{"formula": "Ge2PbC3", "sg": "P3m1", "xc": "DFT (r2SCAN)", "formation energy [eV per atom]": 0.9}
{"formula": "MnCoSb", "sg": "I-4m2, no. 119", "xc": "WC", "remark": "not the ground state; doubtful: it includes the strain energy of another functional's geometry", "formation energy [eV per atom]": 0.1}
{"formula": "TaLaO4", "sg": "P-4m2, no. 115", "xc": "revPBE", "remark": "doubtful: it includes the strain energy of another functional's geometry", "formation energy [eV per atom]": -2.7}
{"formula": "Ir2Pd2GeSi3", "sg": "Pm, no. 6", "xc": "vdW-DF-cx", "remark": "doubtful: it includes the strain energy of another functional's geometry", "formation energy [eV per atom]": -0.6}
{"formula": "PtCdCl6", "sg": "R-3, no. 148", "xc": "DFT-PBEsol", "formation energy [eV per atom]": -0.7}
{"formula": "Ni6PtFe", "sg": "Cmcm, no. 63", "xc": "DFT-PBEsol", "formation energy [eV per atom]": -0.1}
{"formula": "Sn2HfGeO8", "sg": "Cmm2, no. 35", "xc": "DFT (LDA)", "formation energy [eV per atom]": -2.5}
{"formula": "Mg3SiTe", "sg": "Pmmm, no. 47", "xc": "DFT (LDA)", "formation energy [eV per atom]": -0.2}
{"formula": "Cd3Hg2S2Te3", "sg": "Cm", "xc": "PET-OMat-S (machine-learned potential)", "formation energy [eV per atom]": -0.3}
{"formula": "wurtzite ZnO", "sg": "P63mc", "xc": "PBE+D3(BJ)", "formation energy [eV per atom]": -1.4, "experiment": "formation enthalpy = -83.17 kcal/mol (wurtzite)"}
{"formula": "NiNbGe2Si2", "sg": "C2, no. 5", "xc": "DFT-PBEsol", "formation energy [eV per atom]": -0.1}
{"formula": "Sn4Cu3Au4Pd", "sg": "C2/m, no. 12", "xc": "PET-OMat-S (machine-learned potential)", "formation energy [eV per atom]": -0.2}
{"formula": "WZrK2Se6", "sg": "P4/mmm, no. 123", "xc": "DFT (r2SCAN)", "remark": "doubtful: it includes the strain energy of another functional's geometry", "formation energy [eV per atom]": -0.9}
{"formula": "NaSr2O6Cl", "sg": "Fm-3m", "xc": "DFT-PBEsol", "remark": "doubtful", "formation energy [eV per atom]": -1.4}
{"formula": "GaPd2", "sg": "P-62m, no. 189", "xc": "DFT-PBE", "remark": "doubtful: it includes the strain energy of another functional's geometry", "formation energy [eV per atom]": -0.6, "experiment": "GaPd2 (Pnma): formation enthalpy = -193.2 kJ/mol (powder, direct synthesis calorimetry)"}
{"formula": "Cu3CdS4", "sg": "P4mm, no. 99", "xc": "DFT (LDA)", "remark": "doubtful: it includes the strain energy of another functional's geometry", "formation energy [eV per atom]": -0.1}